First-principles data

When a neutral vacant Au site in Au2Bi (Fd-3m) (24-atom host supercell) is calculated with r²SCAN, the average outward relaxation of the first-neighbor shell around the defect is -0.081 Å and the maximum displacement of a host atom from its unrelaxed position is 0.221 Å. When silicon(IV) oxide (P6_322) is calculated with PBEsol+D3(BJ), the calculated widest band gap in the vicinity of the Fermi level is 6.438 eV and the calculated ε(lowest unoccupied) − ε(highest occupied) is 6.438 eV. Experiment gives SiO2 (phase not stated) a band gap of 8.8 eV (approximate value). We ran PBE+D3 on a (0 0 1) slab of BiNaO2 (C2/c) (d_slab = 9.6 Å) and found that its ionisation energy is 4.54 eV. When an atomically thin sheet of 6H-cadmium diiodide (P-3m1) (2L) is calculated with vdW-DF, the energy of cleavage is 0.20 J/m^2. When an atomically thin sheet of Hf2S2Se4Zr (Cm) (2L) is calculated with PBE+D3(BJ), the calculated E_gap is 0.50 eV. We ran GGA-PBE on AlCuTi2 (Pmmm) and found that its DOS near E_F (about ±0.4 eV) is 0.945 states/eV per atom. When a (0 1 0) slab of AlGaN6Sc4 (C2/m) (d_slab = 13.8 Å) is calculated with GGA-PBE (remark: doubtful: it includes the strain energy of another functional's geometry), the surface energy is 2.50 J/m^2. When a (100) thin film of aluminium antimonide (roughly 14 angstroms thick) is calculated with r²SCAN+rVV10, the WF is 4.17 eV. We ran GLLB-SC on beta-indium(II) selenide and found that its calculated minimum direct energy gap is 0.970 eV. When InSe (P63/mmc) is measured, the band gap is 1.34 eV (as the energy of the lowest free exciton, at 17 K, by optical absorption, on a single crystal). When a (0 1 0) slab of ordered Zr0.5Ti0.5Si (Pmc2_1) (d_slab = 5.1 Å) is calculated with DFT-LDA (remark: doubtful: it includes the strain energy of another functional's geometry), the surface energy is 2.71 J/m^2. We ran GGA-PBE on HfN4Si2 (P2_1/m) (remark: doubtful: it includes the strain energy of another functional's geometry) and found that its E_form is -1.14 eV/atom. We ran r²SCAN on InN5Sc2Y2 (R3m) and found that its calculated widest band gap in the vicinity of the Fermi level is 0.978 eV and its calculated ε(lowest unoccupied) − ε(highest occupied) is 0.978 eV. When a (11-20) slab of wurtzite magnesium telluride (d_slab = 20.5 Å) is calculated with r²SCAN, the E_vac − E_CBM is 2.93 eV. When a (0 0 1) slab of CrB-type calcium monosilicide (d_slab = 9.7 Å) is calculated with optB88-vdW (remark: doubtful: it includes the strain energy of another functional's geometry), the surface energy is 0.95 J/m^2. When a neutral vacant Zn site in ordered Mg0.5Zn0.5O (Pmn2_1) (+2% biaxial strain in the (001) plane (hexagonal {0001}), 32-atom supercell, referenced to the pure elements) is calculated with GGA-PBE (remark: doubtful: it includes the strain energy of another functional's geometry), the formation energy is 6.17 eV. We ran DFT-LDA on Al2GaO6Sc (R3) and found that its directionally averaged hole effective mass (harmonic mean) is 1.652 mₑ. We ran HSE03 on substitutional Si on the N site (site 1 of 3) in N5Sc4Y (R-3m) (1 out of 15) and found that its calculated widest band gap in the vicinity of the Fermi level is 0.425 eV and its calculated ε(lowest unoccupied) − ε(highest occupied) is 0.000 eV. When a neutral Al vacancy in α-LiAlO2 (R-3m) (64-atom cell) is calculated with GGA-PBE, the total magnetic moment per cell is 3 Bohr magnetons and the highest spin moment of any atom is 0.367 Bohr magnetons. We ran vdW-DF-cx on Al substituting for Mg (3-fold site) in Mg2AsI (P3m1) (under -0.75% of biaxial strain in the (0001) plane (on the ordered crystal's own axes), 1 in 18) (remark: doubtful: it includes the strain energy of another functional's geometry) and found that its substitution energy is 1.04 eV. We ran GGA-PBEsol on a (1 0 0) slab of AsIn3P2 (Imm2) (d_slab = 4.2 Å) and found that its calculated E_gap is 1.64 eV. We ran PET-OMAD-S (machine-learned potential) on ordered Pt2Si0.25Ge0.75 (P4/mmm) and found that its bulk modulus K is 196 GPa. We ran PBE0@PBE on a sheet of WMoSe4 (Pmmn) (3 layers) and found that its E_vac − E_CBM is 3.31 eV. When a neutral Ti vacancy (site 2 of 2) in ZrTi3O8 (Cmmm) (24-atom cell) is calculated with GGA-PBEsol (remark: doubtful: the moment doesn't fit the electron count, so bands are partly filled on this k-mesh), the total magnetic moment per cell is 3.645 Bohr magnetons and the highest spin moment of any atom is 0.740 Bohr magnetons. When a (0 0 1) slab of AuBe (P2_13) (d_slab = 11.6 Å) is calculated with r²SCAN+D3(BJ)-ATM, the DOS near E_F (about ±0.2 eV) is 0.197 states/eV per atom. When Al substituting for Mn in H4MnO2Cl2 (C2/m) (1 in 4) is calculated with GGA-PBEsol (remark: not the ground state), the total magnetic moment per cell is 14 Bohr magnetons and the highest spin moment of any atom is 3.803 Bohr magnetons. We ran HSE06+D4 on a (11-20) slab of 15R-zinc monosulfide (d_slab = 3.8 Å) and found that its calculated minimum direct energy gap is 4.104 eV. In the lab, bulk ZnS (β, F-43m) shows a band gap of 3.6 eV (0 K). When a (1 1 0) slab of cadmium(II) telluride (d_slab = 11.7 Å) is calculated with r²SCAN, the E_vac − E_CBM is 3.87 eV. In the lab, CdTe (zinc blende, F-43m) shows an electron affinity of 4.3 eV. We ran PET-OMat-S (machine-learned potential) on a (11-20) slab of AlAs3Ga2 (P3m1) (d_slab = 4.0 Å) and found that its surface energy is 0.49 J/m^2. We ran DFT-LDA on Ge2SeSnTe2 (P3m1) and found that its elastic stiffness coefficient c33 is 52.51 GPa, its elastic stiffness coefficient c44 is 36.48 GPa, its polycrystalline Poisson's ratio ν (Hill average) is 0.236, its longitudinal sound velocity v_l (polycrystalline) is 3.620 km s⁻¹, its isotropic aggregate V_S is 2.128 km s⁻¹ and its Debye temperature Θ_D from the average sound velocity is 237.4 K. We ran WC on Cd2O8SSe (Pm) and found that its calculated widest band gap in the vicinity of the Fermi level is 2.090 eV and its calculated ε(lowest unoccupied) − ε(highest occupied) is 2.090 eV. We ran DFT-LDA on a sheet of SnMoS4 (Pmmn) (2 layers) and found that its DOS near E_F (about ±0.2 eV) is 0.375 states/eV per atom. We ran GGA-PBEsol on C2Cs2Pt (P-3m1) and found that its E_form is -0.05 eV/atom.